Calculated properties

O'3-NaNiO2 (space group #12) was studied in PBEsol, where its density of states within about 0.2 eV of the Fermi level equals 0.247 states/eV per atom, its mean Fermi velocity equals 1.374 10⁵ m/s, its spin polarisation near the Fermi level equals 86.61 % and its largest spin moment on one atom equals 0.701 μB. In experiments on it, the ordered moment is 1 μB (monoclinic Jahn-Teller distorted layered structure, powder, for Ni, neutron diffraction). Within r2SCAN, orthorhombic GeSi2 (space group #44) (+1.6% (001) biaxial strain) is found to have a lowest optical phonon at the zone centre (negative if imaginary) of 108.8 cm⁻¹. Within revTPSS, tetragonal BeSe (space group #136) is found to have an energy relative to the wurtzite structure of 56.07 meV/atom. Mg (space group Im-3m) was studied in LDA (remark: doubtful: it includes the strain energy of another functional's geometry), where its energy relative to the P63/mmc structure equals 16.46 meV/atom. Within PBEsol, rutile TiO2 (-0.5% (001) biaxial strain) is found to have a strain normal to the (001) plane of 0.335 %. Within r²SCAN+rVV10, monoclinic NaSb (space group #14) is found to have a hole mass (harmonic mean over directions) of 0.683 m_e. Within PBEsol, MnFeNi2 (space group Pmmm) is found to have a lattice constant a of 2.477 Å, a lattice constant b of 3.534 Å, a lattice constant c of 4.949 Å, a density of 8.745 g/cm³, a mean distance to the nearest neighbour of 2.458 Å and a shortest distance from Fe to its first shell of neighbours of 2.475 Å. Within WC, orthorhombic BrF3 (space group #36) is found to have a hole mass (harmonic mean over directions) of 1.949 m_e.